DFT results

Calculations on LiMg2O2 [R-3m] with r²SCAN+rVV10 yield an average volume per atom of 11.4 A^3/atom.

With r2SCAN meta-GGA, we obtain for BaPt2Ga2 [P21/c] an average volume per atom of 22.9 A^3/atom.

With r2SCAN meta-GGA, we obtain for SrCuSi3 [I4mm] an average volume per atom of 17.9 A^3/atom.

Calculations on ordered NBr0.5Cl0.5 [Pmma] with r²SCAN+D4 yield an average volume per atom of 31.1 A^3/atom.

With r2SCAN meta-GGA, we obtain for YZn4Al4P8 [P-3m1] an average volume per atom of 19.9 A^3/atom.

Measurements on ScPO4 (I41/amd) find a volume of 10.50 Å³/atom (diffraction). With HSE06 hybrid DFT, we obtain for zircon-type ScPO4 [I41/amd] an average volume per atom of 10.5 A^3/atom.

With r2SCAN meta-GGA, we obtain for NaCu2S2 [P4mm] an average volume per atom of 19.1 A^3/atom.

With r²SCAN+U, we obtain for Li6NiCo2O6F3 [P21/c] an average volume per atom of 8.0 A^3/atom.